| Crystal | Space group | System | Theory | Remark | Result | measured |
|---|---|---|---|---|---|---|
| ZrHfPb2O6 | R3 | - | DFT-r2SCAN | - | bulk modulus 88 GPa | - |
| Sn3PdBa | I4mm | - | DFT-r2SCAN | - | net magnetic moment 0.00 μB per atom | - |
| Dy2OsGa3 | P63/mmc | - | DFT-r2SCAN | - | density 10.93 g/cm³; energy above competing phases -9 meV/atom; states at Fermi level 0.38 per eV per atom | - |
| Zr2N2Se | P63/mmc | - | DFT-r2SCAN | - | shear modulus 76 GPa; Young's modulus 197 GPa | - |
| InBi2Se4I | C2/m | (10-1) facet | r²SCAN+rVV10 | - | ionization potential 5.90 eV | - |
| Mn2CuO6 | P-31m | - | r²SCAN+U+rVV10 | - | bulk modulus 175 GPa | - |
| MoZnO4 | P2/c | - | AFQMC on cohesion (with the RPA's size correction) | - | cohesive energy by AFQMC 5.035 eV per atom; share of the cohesive energy that comes from correlation 56 % | - |
| Te | P-3m1 | - | DFT-r2SCAN | - | volume 34.9 Å³ per atom | Te (P3121): volume = 33.94 Å³/atom (diffraction) |
| SrNbO3 | Pnma | (101) surface | DFT-r2SCAN | - | surface energy 1.40 J/m² | - |
| Ba2SrSeO6 | Fm-3m | - | r²SCAN+rVV10 | - | formation energy -2.40 eV per atom | - |
| NiGeB2O6 | R-3 | - | r²SCAN+U | the magnetic order is undecided | net magnetic moment 0.20 μB per atom | - |
| Sc3Sb2S | P-3m1 | (10-13) facet | DFT-r2SCAN | - | work function 3.64 eV | - |
| Co3ZnGa2 | P6/mmm | - | DFT-r2SCAN | - | volume 14.2 Å³ per atom | - |
| LiAlGeS4 | I-4 | - | DFT-HSE06 | - | calculated band gap 3.83 eV | - |
| Ge2Te3 | C2 | - | DFT-r2SCAN | - | formation energy -0.05 eV per atom | - |
| NbFeBa4O8 | Cmmm | (100) facet | r²SCAN+U | - | ionization potential 3.00 eV | - |
| Ca3P14 | P2_1/c | - | diffusion Monte Carlo on cohesion (with LDA's fixed nodes, against r²SCAN) | - | correction by diffusion Monte Carlo to the cohesive energy -0.11 eV per atom | - |
| Fe3MnZr2 | P6_3/mmc | - | DFT-r2SCAN | - | shear modulus 79 GPa; Young's modulus 196 GPa | - |
| V5Ge4 | Pnma | - | DFT-r2SCAN | - | net magnetic moment 0.00 μB per atom | - |
| SrAsF5 | Pbcm | - | DFT-r2SCAN | - | net magnetic moment 0.00 μB per atom | - |
| SnHgK2S4 | I-42m | - | AFQMC on cohesion (with the RPA's size correction) | - | cohesive energy by AFQMC 3.114 eV per atom; share of the cohesive energy that comes from correlation 43 % | - |
| Ca2SrP2 | P-3m1 | - | a learned potential, harmonic, on a structure that the potential relaxed and DFT didn't | - | lowest optical phonon at Γ (negative if imaginary) by a learned potential 113 cm⁻¹; highest phonon at Γ without the LO shift by a learned potential 275 cm⁻¹; lowest phonon among the waves that double the cell (negative if imaginary) by a learned potential 70 cm⁻¹; most imaginary phonon (negative, or 0 if there is none) by a learned potential 0 cm⁻¹; top of the phonon spectrum by a learned potential 338 cm⁻¹; mean phonon frequency by a learned potential 182 cm⁻¹ | - |
| K2GeOS2 | C2/m | - | DFT-r2SCAN | - | density 2.50 g/cm³; energy above competing phases 11 meV/atom; cohesive energy 3.79 eV/atom | - |
| Al4Ag4Sc3 | Immm | (103) facet | DFT-r2SCAN | - | work function 3.38 eV | - |
| Bi2AgF12 | P-1 | - | r²SCAN+rVV10 | - | formation energy -1.88 eV per atom | - |
| SrLiSb | Pnma | - | G₀W₀@HSE06 with spin-orbit coupling | - | inversion energy by G0W0 (negative if inverted) 2.13 eV; margin of the class by G0W0 2.13 eV | - |
| Ag3AsS4 | Pmn21 | - | r²SCAN+rVV10 | - | bulk modulus 49 GPa | - |
| ilmenite BiNaO3 | R-3 | - | DFT-r2SCAN | - | density 6.49 g/cm³; energy above competing phases -20 meV/atom; cohesive energy 3.65 eV/atom | density = 6.5 g/cm³ (given as relative density) |
| AlPt4Fe3 | Pmmm | - | DFT-r2SCAN | - | largest atomic moment 3.29 μB; magnetisation 1.11 T; size of the spin polarisation at Fermi level 57 %; lead of parallel spins over the best other order 20.9 meV per magnetic atom | - |
| Sr2IrO5 | Pnma | - | DFT-HSE06 | - | calculated least direct gap 1.98 eV | - |
| crystalline pyrazine (C4H4N2) | - | - | r²SCAN+rVV10 | - | density 1.40 g/cm³; energy above competing phases 265 meV/atom; cohesive energy 4.92 eV/atom | - |
| CoK3Br5 | Pnma | - | r²SCAN+U+rVV10 | - | formation energy -1.55 eV per atom | - |